Simulation summary

With DFT-r2SCAN, we obtain for Al$_{2}$Cu$_{6}$CoAg$_{3}$ (Cm, monoclinic) a formation energy of 0.02 eV/atom.
Calculations on CaV$_{2}$O$_{6}$ (calcium metavanadate) (P4/mmm, tetragonal) (lattice fixed to that of CaTa$_{2}$O$_{6}$) with DFT-PBEsol yield a density of states within about 0.2 eV of the Fermi level of 0.227 states/eV per atom.
Experiment gives SrMoO4 (I41/a) at ambient pressure a volume of 14.59 Å³/atom (diffraction). With DFT-PBEsol, we obtain for scheelite-type strontium molybdate(VI) (pressurized to 4 GPa) a volume of 13.7 Å³/atom.
Calculations on Mg2InSbN4 (Pmn21) with vdW-DF-cx yield a calculated smallest direct gap of 1.212 eV.
Calculations on Mg$_{3}$Cd$_{3}$S$_{2}$Te$_{4}$ (P3m1, trigonal) with PET-OMat-S (machine-learned potential) yield a bulk modulus of 39 GPa.
Calculations on Zn$_{4}$Pb$_{3}$S$_{7}$ (Cm, monoclinic) with PET-OMAD-S (machine-learned potential) yield a volume of 24.3 Å³/atom.
With r2SCAN+D3(BJ), we obtain for PtZrSe$_{3}$Te (Cm, monoclinic) a volume of 25.3 Å³/atom.
With optB88-vdW, we obtain for Cu$_{2}$CaCs$_{2}$S$_{4}$ (C2/m, monoclinic) a density of states within about 0.2 eV of the Fermi level of 0.795 states/eV per atom.
With DFT-PBEsol, we obtain for Al$_{2}$Pd$_{2}$La (P4/nmm, tetragonal) (+1.5% (001) biaxial strain, out-of-plane dimension fixed) a lowest optical phonon at the zone centre (negative if imaginary) of 48.11 cm⁻¹.
Calculations on SnNbMo$_{2}$S$_{8}$ (Amm2, orthorhombic) with rVV10 yield a volume of 20.4 Å³/atom.
With DFT-HSE06, we obtain for NbYSe$_{4}$ (I4$_{1}$/a, tetragonal) (pressurized to 4 GPa) a change in volume of -5.810 %.
With DFT-PBEsol, we obtain for FeB (iron monoboride) (Pnma, orthorhombic) (spin-unpolarized) a density of states within about 0.2 eV of the Fermi level of 1.306 states/eV per atom and an energy relative to the ferromagnetic start of 92.03 meV per Fe atom.
With rVV10, we obtain for C$_{2}$Cl$_{2}$FNS (P2$_{1}$2$_{1}$2$_{1}$, orthorhombic) (+1.2% isotropic strain within the (001) plane) an energy relative to the unstrained cell of 0.263 meV/atom and a mean in-plane stress, positive in tension of 0.163 GPa.
Calculations on Pb$_{5}$Cd$_{3}$O$_{8}$ (Cm, monoclinic) with MACE-MPA-0 (machine-learned potential) yield a lowest optical phonon at the zone centre (negative if imaginary) of -38.36 cm⁻¹.
Experimentally, unstrained SrTa2O6 (Pnma) has a volume of 13.12 Å³/atom (diffraction). Calculations on SrTa2O6 (C2/m) (+1.5% biaxial strain in the (100) plane) with DFT-r2SCAN yield a volume of 15.1 Å³/atom.
Calculations on Mg2SnSiN4 (I-42m) (at 4.5 GPa) with MACE-MPA-0+D3(BJ) (machine-learned potential) yield a volume of 11.8 Å³/atom.
With HSEsol, we obtain for SnZr$_{3}$Sr$_{4}$O$_{12}$ (P4/mmm, tetragonal) (pressurized to 2 GPa) a calculated smallest direct gap of 5.138 eV.
Calculations on Bi$_{2}$MgBa$_{2}$ (Cmc2$_{1}$, orthorhombic) (uniaxial strain ∥ [010]: -2.4%) with DFT-r2SCAN yield a calculated smallest direct gap of 0.884 eV.
With r2SCAN+D3(BJ), we obtain for ordered In$_{0.5}$Ga$_{0.5}$F$_{3}$ (R$\bar{3}$, rhombohedral) (remark: doubtful) a hole mass (harmonic mean over directions) of 3.097 m_e.
Calculations on Sn2Ta2SSe7 (P3m1) with optB88-vdW yield a density of states within about 0.4 eV of the Fermi level of 0.354 states/eV per atom.
With OFR2, we obtain for Al$_{3}$NAs$_{2}$ (P$\bar{3}$m1, trigonal) a calculated band gap of 0.00 eV.
With mBEEF, we obtain for Co$_{2}$RhLiC (P4/mmm, tetragonal) a density of states within about 0.2 eV of the Fermi level of 0.902 states/eV per atom, a spin polarisation near the Fermi level of -66.02 % and a largest spin moment on one atom of 1.229 μB.
Calculations on CsCaClBr2 (Cmcm) with PET-MAD-S 1.6 (machine-learned potential) (remark: without LO-TO splitting) yield a highest zone-center phonon of 230 cm-1.
With DFT-PBEsol, we obtain for MgB$_{2}$Se$_{4}$ (I4/m, tetragonal) a calculated band gap of 1.16 eV.
Calculations on ordered AlGaS$_{2.5}$Se$_{0.5}$ (C2, monoclinic) (+0.75% isotropic strain within the (001) plane) with DFT-r2SCAN yield an electron effective mass of 0.46 m_e.
As measured, Sn3O4 (P21/c) has a band gap of 2.61 eV (nanostructure, diffuse reflectance). With DFT-HSE06, we obtain for Sn3O4 (P21/c) (-3% biaxial strain in the (100) plane) a calculated band gap of 2.29 eV.
With SevenNet-l3i5 (machine-learned potential), we obtain for CrNb9 (P4/mmm) an elastic constant C11 of 235.6 GPa, an elastic constant C12 of 151.0 GPa, an elastic constant C13 of 147.8 GPa, an elastic constant C33 of 214.8 GPa and an elastic constant C44 of -3.86 GPa.
With DFT-PBEsol, we obtain for SnFeRuZr (F$\bar{4}$3m, cubic) a lowest optical phonon at the zone centre (negative if imaginary) of 195.6 cm⁻¹.
With WC, we obtain for Al$_{12}$NiCu (R$\bar{3}$, rhombohedral) a density of states within about 0.4 eV of the Fermi level of 0.394 states/eV per atom.
Calculations on NbCuO$_{3}$ (R$\bar{3}$, rhombohedral) with rMS-RPBEl (remark: doubtful: it includes the strain energy of another functional's geometry) yield a formation energy of -1.68 eV/atom.
With SG4, we obtain for C$_{10}$H$_{10}$O$_{4}$Te$_{2}$ (P$\bar{1}$, triclinic) (pressurized to 1 GPa) (remark: doubtful) an electron effective mass of 1.68 m_e.
Experimentally, C14H8N2Se3 (Pca21) at ambient pressure has a volume of 12.67 Å³/atom (296 K, diffraction). With rVV10, we obtain for C$_{14}$H$_{8}$N$_{2}$Se$_{3}$ (Pca2$_{1}$, orthorhombic) (pressurized to 2 GPa) a volume of 10.9 Å³/atom.